## monoclinic FrPu₂Cl₆ in C2/m, no. 12
r2SCAN+rVV10 results
conduction-band density-of-states effective mass: 8.8 m_e
electron effective density of states (Nc) at 300 K: 6.6e+20 cm⁻³
energy of the next same-spin conduction band above the lowest conduction band: 0.02 eV
separation between Ec↑ and Ec↓: 1.29 eV
m*_DOS,h: 15 m_e
effective density of states in the valence band at 300 K: 1.4e+21 cm⁻³

## orthorhombic Ca₃SiP₄ in Pnma, no. 62
DFT (r2SCAN) results
electron effective mass along a: 0.62 m_e
electron m* (∥ b): 1.1 m_e
electron m* (∥ c): 2.2 m_e

## C20H24N2O6S2 in P-1
r2SCAN+rVV10 results
elastic constant C24: -1.9 GPa
elastic constant C25: 0.0 GPa
elastic constant C26: -0.2 GPa
elastic constant C34: 6.7 GPa
elastic constant C35: 3.6 GPa
elastic constant C36: 1.8 GPa

## monoclinic C₆H₂CdN₂O₄ in P2₁/c, no. 14
r2SCAN+rVV10 results
Cd 4d electron count per atom (filled states): 10
DOS-weighted average of E − E_VBM over occupied Cd 4d states: -6.07 eV
C 2p electron count per atom (filled states): 2.4
DOS-weighted average of E − E_VBM over occupied C 2p states: -5.61 eV
O 2p electron count per atom (filled states): 4.8
DOS-weighted average of E − E_VBM over occupied O 2p states: -2.99 eV

## Y2ScAgC in P4/mmm
DFT (r2SCAN) results
nearest-neighbour Sc–C distance: 2.22 Å
nearest-neighbour Y–C distance: 2.47 Å
nearest-neighbour Y–Ag distance: 3.32 Å

## Nb3Au2 in I4/mmm
DFT (r2SCAN) results
bare plasma frequency ωpl: 5.72 eV
RMS Fermi velocity: 6.30 ×10⁵ m/s
resistivity–mean free path product (ρλ): 10.3 ×10⁻¹⁶ Ω m²
smallest principal plasma frequency: 4.22 eV
maximum Drude plasma frequency: 6.35 eV
best-axis ρλ: 8.07 ×10⁻¹⁶ Ω m²

## YbHf(PO4)2 in C2/m
DFT (r2SCAN) results
E_hull: 70 meV atom⁻¹
E_coh: 6.17 eV atom⁻¹
D_calc: 5.73 g/cc
E_form (SOC): -3.003 eV atom⁻¹

## tetragonal Cu₂AuAlSe₄ in I-42m, no. 121
DFT (r2SCAN) results
bulk elastic modulus: 72 GPa

## monoclinic CsNbCl₆ in C2/c, no. 15
r2SCAN + SOC results
magnitude of the valence-band spin splitting: 0.00 meV
coefficient α of the SOC-induced valence-band spin splitting: 0.00 eV Å
spin-orbit-induced spin splitting in the conduction band: 0.00 meV
conduction-band spin-splitting coefficient α: 0.00 eV Å

## rhombohedral Fe₃NbV₂(PO₄)₆ in R3, no. 146
r2SCAN+U results
mn* parallel to the (001) plane: 18 m_e
electron m* (∥ c): 4.6 m_e

## hexagonal Ca₅Au₃ in P6₃/mcm, no. 193
DFT (r2SCAN) results
CIELAB lightness L*: 90
a* value: -1
yellowness (b*): 1
CIELAB chroma C*: 1

## BaLaIn4 in F-43m
DFT (r2SCAN) results
CIELAB lightness L*: 80
a* value: -2
yellowness (b*): -4
CIELAB chroma C*: 4

## rhombohedral K₃Sr₃OsO₈ in R-3m, no. 166
hybrid DFT (HSE06) results
largest magnitude of the magnetisation integrated over one Os-centred atomic sphere: 0.45 μ_B

## LaAsSe in P21/m
r2SCAN+rVV10 results
volume per atom: 25.5 Å3/atom

## monoclinic BaNi₃Ge₂ in C2/m, no. 12
DFT (r2SCAN) results
bare plasma frequency ωpl: 2.82 eV
RMS Fermi velocity: 3.00 ×10⁵ m/s
resistivity–mean free path product (ρλ): 20.2 ×10⁻¹⁶ Ω m²
smallest principal plasma frequency: 1.86 eV
maximum Drude plasma frequency: 3.68 eV
best-axis ρλ: 13.4 ×10⁻¹⁶ Ω m²

## orthorhombic KU₂Se₆ in Immm, no. 71
r2SCAN+rVV10 results
volume per atom: 27.1 Å3/atom
lab value: volume = 27.17 Å³/atom (153 K, diffraction)

## tetragonal UCu₂Ge₂ in I4/mmm, no. 139
DFT (r2SCAN) results
magnetization M: 0.00 μB per atom
lab value: saturation moment per atom = 0.176 μB

## monoclinic BaLa₅Te₆ in C2/m, no. 12
r2SCAN+rVV10 results
⟨q_Bader⟩(Ba): 1.24 e
⟨q_Bader⟩(La): 1.52 e
⟨q_Bader⟩(Te): -1.47 e

## monoclinic MnCmOTe₂ in C2/m, no. 12
DFT (r2SCAN) results
nearest-neighbour Mn–O distance: 2.17 Å
Cm–O nearest-neighbor distance: 2.30 Å
nearest-neighbour Mn–Te distance: 2.70 Å

## tetragonal Sc₂MoMn in P4mm, no. 99
DFT (r2SCAN) results
nearest-neighbour Mo–Mn distance: 2.57 Å
nearest-neighbour Sc–Mo distance: 2.90 Å
nearest-neighbour Sc–Mn distance: 2.93 Å

## orthorhombic CaPd₅Sb₂ in Immm, no. 71
DFT (r2SCAN) results
resistivity × MFP, worst axis: 21.5 ×10⁻¹⁶ Ω m²

## monoclinic Na₂ReF₇ in C2/c, no. 15
DFT (r2SCAN) results
magnitude of ms(Re) with SOC: 0.96 μ_B

## cubic Cs₂BiPuO₆ in Fm-3m, no. 225
DFT (r2SCAN) results
effective mass of electrons: 17.00 m_e

## orthorhombic Ti₃NbSn₂ in Cmmm, no. 65
DFT (r2SCAN) results
density of states at the Fermi level: 0.60 per eV per atom